Simulation summary

Q: What does revPBE give for face-centered cubic tantalum?
A: The electronic density of states near the Fermi level (within about 0.2 eV) is 1.196 states/eV per atom and the mean Fermi speed is 5.599 10⁵ m/s.

Q: What does DFT-LDA give for Pd in Fm-3m?
A: The electronic density of states near the Fermi level (within about 0.2 eV) is 2.078 states/eV per atom, the mean Fermi speed is 3.074 10⁵ m/s, the Voigt–Reuss–Hill shear modulus is 55.05 GPa, the E_Hill is 152.8 GPa, the elastic stiffness coefficient c11 is 270.4 GPa and the elastic stiffness coefficient c12 is 206.4 GPa.
When it is measured, the shear modulus is 43 GPa (polycrystal), the Young's modulus is 117 GPa (fcc), the C11 is 227.1 GPa (single crystal, 300 K) and the C12 is 176 GPa (cubic, single crystal, 298 K, adiabatic).

Q: What does GGA-PBEsol give for SnNbSr₂O₆ in P4/m, No. 83?
A: The electronic density of states near the Fermi level (within about 0.2 eV) is 0.337 states/eV per atom.

Q: What does GGA-PBE give for rock salt germanium carbide?
A: The electronic density of states near the Fermi level (within about 0.2 eV) is 0.435 states/eV per atom, the mean Fermi speed is 6.959 10⁵ m/s, the Voigt–Reuss–Hill shear modulus is 106.3 GPa, the E_Hill is 261.8 GPa, the elastic stiffness coefficient c11 is 271.4 GPa and the elastic stiffness coefficient c12 is 108.2 GPa.

Task: estimate the GGA-PBE result for PtNiSi2 in Pmn21.
Answer: electronic density of states near the Fermi level (within about 0.2 eV) 0.301 states/eV per atom

Task: estimate the AM05 result for NbAl₂SrO₆ in I-42m, No. 121.
Answer: electronic density of states near the Fermi level (within about 0.2 eV) 0.496 states/eV per atom

Q: What does GGA-PBE give for L12 Fe3Ni in Pm-3m (-1% uniaxial strain along [001])?
A: The electronic density of states near the Fermi level (within about 0.2 eV) is 1.292 states/eV per atom, the mean Fermi speed is 2.776 10⁵ m/s, the electron spin polarization in an energy window around EF is -1.98 % and the largest local magnetic moment (spin contribution) is 2.079 μB.

Task: estimate the AM05 result for TiNbN2 in P4/mmm.
Answer: electronic density of states near the Fermi level (within about 0.2 eV) 0.479 states/eV per atom and mean Fermi speed 7.455 10⁵ m/s

Task: estimate the DFT-LDA result for Si7C in P-43m.
Answer: electronic density of states near the Fermi level (within about 0.2 eV) 0.047 states/eV per atom, Voigt–Reuss–Hill shear modulus 77.05 GPa, E_Hill 188.8 GPa, elastic stiffness coefficient c11 192.5 GPa, elastic stiffness coefficient c12 75.28 GPa and elastic stiffness coefficient c44 92.52 GPa

Task: estimate the r²SCAN result for ZrTaCSi in R3m.
Answer: electronic density of states near the Fermi level (within about 0.2 eV) 0.660 states/eV per atom and mean Fermi speed 3.937 10⁵ m/s

Task: estimate the LAK result for ScRuGe in P-62m (-3.6% biaxial strain in the (0001) plane) (remark: doubtful).
Answer: electronic density of states near the Fermi level (within about 0.2 eV) 0.345 states/eV per atom

Task: estimate the GGA-PBEsol result for ordered Ge₀.₆₂₅Sn₀.₃₇₅ in Pm, No. 6.
Answer: electronic density of states near the Fermi level (within about 0.2 eV) 0.066 states/eV per atom

Q: What does GGA-PBEsol give for GaSnGe₂ in Pmm2, No. 25 (remark: doubtful: the k-mesh, or the interpolation on it, may be too coarse)?
A: The electronic density of states near the Fermi level (within about 0.2 eV) is 0.389 states/eV per atom.

Q: What does RPBE give for ordered Hf₀.₂₅Ti₀.₇₅Si in Pmmm, No. 47?
A: The electronic density of states near the Fermi level (within about 0.2 eV) is 0.515 states/eV per atom.

Q: What does revPBE give for alpha-ThSi2-type calcium disilicide (in the EuSi₂ lattice)?
A: The electronic density of states near the Fermi level (within about 0.2 eV) is 0.272 states/eV per atom.

Q: What does r2SCAN+rVV10 give for Ti2Nb3N5 in P-6m2?
A: The electronic density of states near the Fermi level (within about 0.2 eV) is 0.462 states/eV per atom.